DFT results

## ordered Mg₀.₅Cd₀.₅S in Cm, no. 8
SevenNet-0 (machine-learned potential) results
shear modulus (Hill average): 18.07 GPa
Young's modulus (Hill average): 48.71 GPa
Poisson's ratio (Hill average): 0.348
longitudinal speed of sound in a polycrystal: 4.784 km/s
transverse speed of sound in a polycrystal: 2.308 km/s
elastic Debye temperature: 265.6 K

## ZrMnCu4 in F-43m
PBEsol results
shear modulus (Hill average): 63.05 GPa
Young's modulus (Hill average): 165.4 GPa
elastic constant C11: 221.6 GPa
elastic constant C12: 108.5 GPa
elastic constant C44: 67.79 GPa
highest zone-centre vibration of the computed cell: 345.1 cm⁻¹

## ordered Hg₀.₇₅Zn₀.₂₅S in Cm, no. 8
PBEsol results
shear modulus (Hill average): 18.80 GPa
Young's modulus (Hill average): 51.36 GPa
Poisson's ratio (Hill average): 0.366
longitudinal speed of sound in a polycrystal: 3.568 km/s
transverse speed of sound in a polycrystal: 1.641 km/s
elastic Debye temperature: 191.8 K

## SrCa2Zn9 in R-3m
PET-OMat-S (machine-learned potential) results
shear modulus (Hill average): 22.30 GPa
Young's modulus (Hill average): 58.07 GPa
elastic constant C11: 78.96 GPa
elastic constant C12: 39.58 GPa
elastic constant C13: 31.54 GPa
elastic constant C33: 77.94 GPa

## NaPdO6I in P312
MACE-MPA-0 (machine-learned potential) results
shear modulus (Hill average): 27.50 GPa
Young's modulus (Hill average): 68.49 GPa
elastic constant C11: 156.4 GPa
elastic constant C12: 56.67 GPa
elastic constant C13: 16.00 GPa
elastic constant C33: 34.40 GPa

## Fe₃Ni₂Pt₄ in Imm2, no. 44
PET-OMat-S (machine-learned potential) results
shear modulus (Hill average): 75.40 GPa
Young's modulus (Hill average): 198.5 GPa
highest zone-centre vibration of the computed cell: 248.2 cm⁻¹
energy of mixing from Fe5Pt4 and Ni5Pt4 in the I4/mmm structure: -50.60 meV/atom
Poisson's ratio (Hill average): 0.316
longitudinal speed of sound in a polycrystal: 4.397 km/s

## In3AlGa3P2As5 in Cm
MACE-MPA-0 (machine-learned potential) results
shear modulus (Hill average): 28.16 GPa
Young's modulus (Hill average): 73.52 GPa
highest zone-centre vibration of the computed cell: 402.1 cm⁻¹
energy of mixing from In3Al4P2As5 and In3Ga4P2As5 in the Cm structure: -0.551 meV/atom
Poisson's ratio (Hill average): 0.306
Vickers hardness (empirical estimate): 4.252 GPa

## Ti₁₅In₆BiAs₂ in Fmmm, no. 69
PET-OMAD-S (machine-learned potential) results
shear modulus (Hill average): 36.80 GPa
Young's modulus (Hill average): 99.32 GPa
highest zone-centre vibration of the computed cell: 272.6 cm⁻¹
energy of mixing from Ti5In2Bi and Ti5In2As in the I4/mmm structure: 8.292 meV/atom
Poisson's ratio (Hill average): 0.349
longitudinal speed of sound in a polycrystal: 4.751 km/s

## CsPbTlCl₆ in P312, no. 149
PBEsol results
shear modulus (Hill average): 3.56 GPa
Young's modulus (Hill average): 9.76 GPa
elastic constant C11: 22.79 GPa
elastic constant C12: 16.63 GPa
elastic constant C13: 9.54 GPa

## MoPd2Si3 in Pmc21
PET-OMAD-S (machine-learned potential) results
shear modulus (Hill average): 90.35 GPa
Young's modulus (Hill average): 233.0 GPa
Poisson's ratio (Hill average): 0.289
longitudinal speed of sound in a polycrystal: 6.342 km/s
transverse speed of sound in a polycrystal: 3.452 km/s
elastic Debye temperature: 471.8 K

## TaNbWMo in P4mm, no. 99
MACE-MPA-0 (machine-learned potential) results
shear modulus (Hill average): 82.94 GPa
Young's modulus (Hill average): 226.2 GPa
elastic constant C11: 469.5 GPa
elastic constant C12: 175.9 GPa
elastic constant C13: 179.4 GPa
elastic constant C33: 475.3 GPa
observed: TaNbWMo (alloy, Im-3m): Young's modulus 220 GPa (296 K, static compression test)

## Ta2Co3Ru in R-3m
PET-OMat-S (machine-learned potential) results
shear modulus (Hill average): 107.7 GPa
Young's modulus (Hill average): 280.8 GPa
highest zone-centre vibration of the computed cell: 348.2 cm⁻¹
Poisson's ratio (Hill average): 0.304
longitudinal speed of sound in a polycrystal: 5.375 km/s
transverse speed of sound in a polycrystal: 2.853 km/s

## NaCl-type strontium sulfide
PET-MAD-S 1.6 (machine-learned potential) results
shear modulus (Hill average): 35.32 GPa
Young's modulus (Hill average): 86.80 GPa
elastic constant C11: 119.2 GPa
elastic constant C12: 20.40 GPa
elastic constant C44: 28.15 GPa
Poisson's ratio (Hill average): 0.229

## ordered MgSb₁.₅As₀.₅ in Cm, no. 8
PET-OMAD-S (machine-learned potential) results
shear modulus (Hill average): 20.74 GPa
Young's modulus (Hill average): 53.82 GPa
highest zone-centre vibration of the computed cell: 283.1 cm⁻¹
energy of mixing from MgSb2 and MgAs2 in the Cmce structure: 8.633 meV/atom
Poisson's ratio (Hill average): 0.297
longitudinal speed of sound in a polycrystal: 3.732 km/s

## CdHg₂Zn₂Te₅ in I-4m2, no. 119
PBEsol results
shear modulus (Hill average): 17.16 GPa
Young's modulus (Hill average): 45.66 GPa
elastic constant C11: 71.86 GPa
elastic constant C12: 24.35 GPa
elastic constant C13: 37.94 GPa
elastic constant C33: 59.51 GPa

## ordered LuSe₀.₂₅S₀.₇₅ in Pm-3m, no. 221
PET-MAD-S 1.6 (machine-learned potential) results
shear modulus (Hill average): 49.64 GPa
Young's modulus (Hill average): 128.3 GPa
highest zone-centre vibration of the computed cell: 268.2 cm⁻¹
energy of mixing from LuS and LuSe in the Fm-3m structure: 23.25 meV/atom
Poisson's ratio (Hill average): 0.293
longitudinal speed of sound in a polycrystal: 4.325 km/s

## ScInSe2 in R-3m
PBEsol results
shear modulus (Hill average): 28.60 GPa
Young's modulus (Hill average): 71.59 GPa
elastic constant C11: 86.03 GPa
elastic constant C12: 23.76 GPa
elastic constant C13: 30.72 GPa
elastic constant C33: 90.63 GPa

## Sr₃Zn₃Ga in P-1, no. 2
PET-MAD-S 1.6 (machine-learned potential) results
shear modulus (Hill average): 14.70 GPa
Young's modulus (Hill average): 38.14 GPa
Poisson's ratio (Hill average): 0.298
longitudinal speed of sound in a polycrystal: 3.356 km/s
transverse speed of sound in a polycrystal: 1.801 km/s
elastic Debye temperature: 197.9 K

## InGa7Sb8 in Fmm2
PBEsol results
shear modulus (Hill average): 28.60 GPa
Young's modulus (Hill average): 72.02 GPa
Poisson's ratio (Hill average): 0.259
Vickers hardness (empirical estimate): 4.319 GPa

## MgCd₄S₃Te₂ in I-4m2, no. 119
PBEsol results
shear modulus (Hill average): 14.66 GPa
Young's modulus (Hill average): 40.12 GPa
elastic constant C11: 78.56 GPa
elastic constant C12: 31.23 GPa
elastic constant C13: 44.44 GPa

## CdZnHg₂Se₃Te in Cm, no. 8
Stillinger-Weber (force field) results
shear modulus (Hill average): 22.94 GPa
Young's modulus (Hill average): 60.33 GPa
highest zone-centre vibration of the computed cell: 289.4 cm⁻¹
energy of mixing from CdHg3Se3Te and CdZn3Se3Te in the R3m structure: 4.425 meV/atom
Poisson's ratio (Hill average): 0.315
longitudinal speed of sound in a polycrystal: 3.485 km/s

## Zr₃TiVAg in I4/mmm, no. 139
SevenNet-0 (machine-learned potential) results
shear modulus (Hill average): 17.97 GPa
Young's modulus (Hill average): 51.15 GPa
highest zone-centre vibration of the computed cell: 178.4 cm⁻¹
Poisson's ratio (Hill average): 0.423
longitudinal speed of sound in a polycrystal: 4.481 km/s
transverse speed of sound in a polycrystal: 1.637 km/s

## strontium nitride hydride in P-3m1, no. 164
PBEsol results
shear modulus (Hill average): 25.47 GPa
Young's modulus (Hill average): 63.30 GPa
elastic constant C11: 98.48 GPa
elastic constant C12: 37.40 GPa
elastic constant C13: 4.65 GPa
elastic constant C33: 85.49 GPa

## Sc₆WSb₂ in P-62m, no. 189
PBEsol results
shear modulus (Hill average): 46.63 GPa
Young's modulus (Hill average): 116.8 GPa
elastic constant C11: 140.4 GPa
elastic constant C12: 53.20 GPa
elastic constant C13: 53.08 GPa
elastic constant C33: 112.3 GPa